DFT results

| formula | symmetry | case | theory | result | measured |
|---|---|---|---|---|---|
| InGa4AlP6 | Cm | +0.5% biaxial strain in the (100) plane | DFT (PBEsol) | cell length a 20.16 angstrom; lattice parameter b 3.904 angstrom; cell parameter along the c axis 6.435 angstrom; ρ 3.976 g/cm3; average nearest-neighbor distance 2.370 angstrom; shortest bond length from Ga to its first coordination sphere 2.330 angstrom | - |
| D023 ZrAl3 | - | P = 7.5 GPa | r2SCAN meta-GGA | cell length a 3.921 angstrom; cell parameter along the c axis 16.85 angstrom; ρ 4.415 g/cm3; average nearest-neighbor distance 2.774 angstrom; shortest bond length from Al to its first coordination sphere 2.773 angstrom; longest Al–neighbour distance in the first coordination sphere 2.952 angstrom | ZrAl3 (I4/mmm) at ambient pressure: a = 4.009, c = 17.261 Å (diffraction); ZrAl3 (tetragonal, I4/mmm) at ambient pressure: density 4.1 g/cm³ |